DFT results

- Sr3ZrHf2O9 (Cmmm): GGA-PBEsol mass density 6.825 g/cm^3, mean nearest-neighbour distance 2.214 Å, unit cell dimension a 5.811 Å, b lattice parameter 17.43 Å, c-axis length 4.108 Å, mean bond length at the Hf site for 6-fold coordination 2.050 Å
- Ti2CO (R-3m): GGA-PBE mean density of states in a window of roughly ±0.4 eV centred on E$_F$ 0.393 states/eV per atom
- LaYTaNbO$_8$ (C2): GGA-PBEsol volume per atom 13 Å3/atom
- TiGe$_2$O$_6$ (001) surface (C2), 11.7 Å film: GGA-PBE mean nearest-neighbour distance 1.766 Å, geometric slab thickness excluding atomic radii 8.909 Å, closest atom–atom distance 1.753 Å
- intermetallic CoAl (11-20) surface (R-3m), 9.4 Å film: DFT-LDA (remark: doubtful: it includes the strain energy of another functional's geometry) surface energy per unit area 2.2 J m⁻²
- Ca$_2$Mg$_2$OF$_6$ (Pmmn): DFT-LDA formation energy -3.7 eV atom⁻¹
- Zr$_3$TaTe$_8$ (zirconium tantalum telluride) (P2/m), two-dimensional (2D) nanosheet, 2 layers: PW91 E$_{vac}$ − E$_F$ 4.7 eV
- InSb3SeS2Te3, sheet: CHGNet 0.3.0 (machine-learned potential) E$_{mix}$ (reference: InSb$_3$Se$_3$Te$_3$ and InSb$_3$S$_3$Te$_3$ sheets of the same type) 0.764 meV/atom
- Ta$_2$O$_5$ (tantalum oxide) (Pmmn), (010) slab, 6.5 Å film: GGA-PBE ionisation energy 5.6 eV
- intermetallic RuCoGa$_2$ (110) surface (P4/mmm), 8.2 Å film: DFT-LDA surface energy per unit area 2.0 J m⁻²
- epsilon-Ti2N (P42/mnm), (001) surface, 6.0 Å film: r2SCAN+rVV10 E$_{vac}$ − E$_F$ 3.2 eV
- In$_3$Ga$_2$As$_5$ (indium gallium arsenide) (Cm): PET-OMAD-S (machine-learned potential) (remark: without LO-TO splitting) highest-frequency Γ mode without LO–TO splitting 246 1/cm [experiment: In0.6Ga0.4As (alloy, F-43m): highest zone-centre phonon = 255 cm⁻¹ (far-infrared reflectivity)]